trigonal FeIrBr6 [P-31c, no. 163] (at a temperature of 300 K) was studied in r2SCAN+U+rVV10, where its median phonon mean free path for heat conduction equals 29 nm, its median group velocity of heat-carrying phonons equals 1.6 km/s and its median relaxation time τ of the heat carriers equals 15 ps.
monoclinic Ba6Te2Se3S [C2/m, no. 12] (at a temperature of 300 K) was studied in r2SCAN+rVV10, where its frequency below which phonons contribute 50% of κL in 100 nm grains equals 46 cm^-1 and its frequency below which phonons contribute 90% of κL in 100 nm grains equals 87 cm^-1.
inverse spinel copper ferrite [Imma, no. 74] (at a temperature of 300 K) was studied in r2SCAN+U, where its median phonon mean free path for heat conduction equals 110 nm, its median group velocity of heat-carrying phonons equals 3.5 km/s and its median relaxation time τ of the heat carriers equals 25 ps.
hexagonal LiTcO4·3H2O [P63mc, no. 186] was studied in r2SCAN+rVV10 and r2SCAN, where its peak center of the strongest Raman line equals 3611 cm^-1, its integrated intensity of the strongest Raman line as a percentage of the total equals 19, its scattering efficiency of the most intense Raman band equals 160 ×10⁻⁹ per cm per sr, its total Raman scattering efficiency S equals 840 ×10⁻⁹ per cm per sr and its average electronic dielectric constant equals 2.76.
Within HSE06 + SOC, monoclinic In3AsTeSe2 [Cm, no. 8] is found to have a thermopower S (undoped, best-conducting direction, 600 K) of -331 μV/K, a thermopower S (undoped, best-conducting direction, 900 K) of -242 μV/K, a Seebeck coefficient S of the undoped material at 600 K along the axis of second-highest conductivity of -802 μV/K, a Seebeck coefficient S of the undoped material at 900 K along the axis of second-highest conductivity of -569 μV/K, a S (undoped, third-best conducting axis, 600 K) of -929 μV/K and a S (undoped, third-best conducting axis, 900 K) of -631 μV/K.
tetragonal Ag3PSe4 [I-42m, no. 121] was studied in r2SCAN + SOC (remark: The undoped crystal's own electrons and holes change the coefficient by 10 μV/K or more up to 10¹⁸ per cm³ at 600 K and up to 10¹⁹ at 900 K, and the second set's often at heavier doping and lower temperature too. Those values, of which some even have their sign reversed, hang on the gap, and on giving electrons and holes the same relaxation time. r2SCAN usually makes a gap too narrow. HSE06 gives these bands a gap of 1.29 eV), where its undoped electrical conductivity over relaxation time along the a axis at 600 K equals 0.017 ×10¹⁸ per Ω m s, its undoped electrical conductivity over relaxation time along the a axis at 900 K equals 0.23 ×10¹⁸ per Ω m s, its σc/τ (undoped, 600 K) equals 0.013 ×10¹⁸ per Ω m s and its σc/τ (undoped, 900 K) equals 0.19 ×10¹⁸ per Ω m s.
Within r2SCAN meta-GGA, rhombohedral Y2CoIr3 [R-3m, no. 166] is found to have an E_form of -0.7 eV atom⁻¹.
Negative charge carriers (e⁻) in trigonal TeSe2 [P-3m1, no. 164] was studied in HSE06 + SOC, where its max. power factor/τ (Seebeck magnitude ≥ 100 μV/K, T = 300 K) equals 1.1 ×10¹⁰ W/(m K² s) and its max. power factor/τ (Seebeck magnitude ≥ 100 μV/K, T = 600 K) equals 4.1 ×10¹⁰ W/(m K² s).
monoclinic LiPrO2 [P21/c, no. 14] (at a temperature of 300 K) was studied in r2SCAN meta-GGA, where its lattice thermal conductivity along the a axis within a single 100 nm grain equals 2.2 W/(m·K), its lattice thermal conductivity along the b axis within a single 100 nm grain equals 2.0 W/(m·K) and its single-grain lattice thermal conductivity κl (c axis, 100 nm grain) equals 2.2 W/(m·K).
tetragonal vanadium monotelluride (VTe) [P4/nmm, no. 129] was studied in r2SCAN+rVV10, where its phonon band center equals 170 cm^-1, its Debye temperature from the first moment of the phonon density of states equals 326 K, its widest gap in the phonon density of states equals 0 cm^-1, its zero-point vibrational energy equals 31.6 meV atom⁻¹ and its specific heat at constant volume at 298 K equals 0.261 J/(g K).
When SrFe3(PO4)3 (Imma) is measured, the volume is 12.06 Å³/atom (diffraction). orthorhombic SrFe3(PO4)3 [Imma, no. 74] was studied in r2SCAN+U, where its volume per atom equals 12 Å3/atom.
orthorhombic barium zinc oxysulfide (BaZnOS) [Cmcm, no. 63] was studied in r2SCAN meta-GGA (remark: without LO-TO splitting), where its maximum zone-center phonon frequency (no LO-TO splitting) equals 609 cm^-1.